rev-vdW-DF2 gives In3GaAs4(11-20) (P3m1) (10.5 Å film) a calculated band gap of 0.76 eV. As measured, bulk In3GaAs4 (alloy, F-43m) has a band gap of 0.57 eV (13 K, photoluminescence). r²SCAN+D3(BJ) gives a nanosheet of PtTa2S4Se2 (C2/m) (2 layers) a calculated band gap of 0.00 eV.